Calculations on ZrWSi4 (space group F222) with MACE-MPA-0 (machine-learned potential) yield a lowest optical phonon at the zone centre (negative if imaginary) of 117.3 cm⁻¹.

Calculations on trigonal AlAgS2 (space group No. 156) (+2% axial strain along [1-100] at fixed cross-section) with r2SCAN meta-GGA yield a lowest optical phonon at the zone centre (negative if imaginary) of 27.23 cm⁻¹, a mean electronic relative permittivity of 6.757 and a long-wavelength refractive index (mean over directions) of 2.599. Measurements on unstrained AlAgS2 (chalcopyrite, I-42d) find a refractive index of 2.3.

Calculations on trigonal AlIn2As3 (space group No. 156) (same cell size and shape as In2AlP3) with DFT (PBEsol) yield a lowest optical phonon at the zone centre (negative if imaginary) of 24.69 cm⁻¹.

Calculations on trigonal NiIrRu2 (space group No. 156) with PET-OMat-S (machine-learned potential) yield a lowest optical phonon at the zone centre (negative if imaginary) of 102.0 cm⁻¹.

With DFT (PBEsol), we obtain for tetragonal AlPO4 (space group No. 82) a lowest optical phonon at the zone centre (negative if imaginary) of 112.9 cm⁻¹, a mean electronic relative permittivity of 2.153, a long-wavelength refractive index (mean over directions) of 1.467 and a birefringence (extraordinary less ordinary index) of 0.003. As measured, AlPO4 (P3221) has an electronic permittivity of 2.35 (along c, optical value quoted from Weber's handbook). As measured, AlPO4 (berlinite, hexagonal, P3121) has a refractive index of 1.529 (at 589 nm).

With rigid-ion Morse (force field), we obtain for orthorhombic ordered Sn0.5Ge0.5O2 (space group No. 65) (+1.5% axial strain in the [100] direction) a lowest optical phonon at the zone centre (negative if imaginary) of 175.3 cm⁻¹.

Calculations on rhombohedral Al3BiO6 (space group No. 146) with DFT (PBE) yield a lowest optical phonon at the zone centre (negative if imaginary) of 125.4 cm⁻¹, a mean electronic relative permittivity of 4.749, a long-wavelength refractive index (mean over directions) of 2.179 and a birefringence (extraordinary less ordinary index) of 0.000.

With PET-OMAD-S (machine-learned potential), we obtain for Zr3Sn3N8 (space group R3) a lowest optical phonon at the zone centre (negative if imaginary) of 62.92 cm⁻¹.

Calculations on a free-standing 2D crystal of SnS2 (under an in-plane biaxial strain of +3%) with DFT-LDA yield a lowest optical phonon at the zone centre (negative if imaginary) of 195.6 cm⁻¹.

Calculations on Ga2TeS (space group P-6m2) with MACE-MPA-0+D3(BJ) (machine-learned potential) yield a lowest optical phonon at the zone centre (negative if imaginary) of 22.97 cm⁻¹.

With SevenNet-0 (machine-learned potential), we obtain for BaPbF2Br2 (space group R-3m) a lowest optical phonon at the zone centre (negative if imaginary) of -97.15 cm⁻¹.

With PET-OMat-S (machine-learned potential), we obtain for trigonal NbTi2N3 (space group No. 164) a lowest optical phonon at the zone centre (negative if imaginary) of 130.7 cm⁻¹.

With DFT (PBE), we obtain for tetragonal Mg2SiO4 (space group No. 139) a lowest optical phonon at the zone centre (negative if imaginary) of -148.0 cm⁻¹ and a mean electronic relative permittivity of 3.286.

Calculations on PbCaZrSnO6 (space group F-43m) with SevenNet-0 (machine-learned potential) yield a lowest optical phonon at the zone centre (negative if imaginary) of -194.2 cm⁻¹.

Calculations on hexagonal PbHgSc4 (space group No. 187) with SevenNet-0 (machine-learned potential) yield a lowest optical phonon at the zone centre (negative if imaginary) of 33.98 cm⁻¹.

Calculations on cubic PdPtSi (space group No. 216) (-3% axial strain in the [001] direction) with DFT (PBE) yield a lowest optical phonon at the zone centre (negative if imaginary) of 160.3 cm⁻¹.

Calculations on tetragonal ordered Cd0.5Hg0.5Te (space group No. 115) ((100) biaxial strain, ε = +2%) with Stillinger-Weber (force field) yield a lowest optical phonon at the zone centre (negative if imaginary) of 62.67 cm⁻¹.

With PET-MAD-S 1.6 (machine-learned potential), we obtain for Sr2ZnMoO6 (space group Fm-3m) (at 2.5 GPa) a lowest optical phonon at the zone centre (negative if imaginary) of -138.0 cm⁻¹.

Calculations on Sr3V2O8 (space group R-3m) (-1.2% uniaxial strain along [0001]) with DFT (PBEsol) yield a lowest optical phonon at the zone centre (negative if imaginary) of -80.41 cm⁻¹, a mean electronic relative permittivity of 3.918, a long-wavelength refractive index (mean over directions) of 1.979 and a birefringence (extraordinary less ordinary index) of 0.014.

Calculations on hexagonal InTe (space group No. 187) ((0001) biaxial strain, ε = -0.75%) with PET-OMat-S+D3(BJ) (machine-learned potential) yield a lowest optical phonon at the zone centre (negative if imaginary) of 18.58 cm⁻¹.

Calculations on monoclinic FeRuTe4 (space group No. 10) with MACE-MPA-0 (machine-learned potential) yield a lowest optical phonon at the zone centre (negative if imaginary) of 91.60 cm⁻¹.

Calculations on trigonal GaInPAs (space group No. 156) with optB88-vdW yield a lowest optical phonon at the zone centre (negative if imaginary) of 52.61 cm⁻¹.

With DFT (PBE), we obtain for α-Pt2Si (+1.5% axial strain in the [001] direction) a lowest optical phonon at the zone centre (negative if imaginary) of 120.3 cm⁻¹.

With PET-OMAD-S (machine-learned potential), we obtain for trigonal Cd3SeTe2 (space group No. 164) a lowest optical phonon at the zone centre (negative if imaginary) of 28.93 cm⁻¹.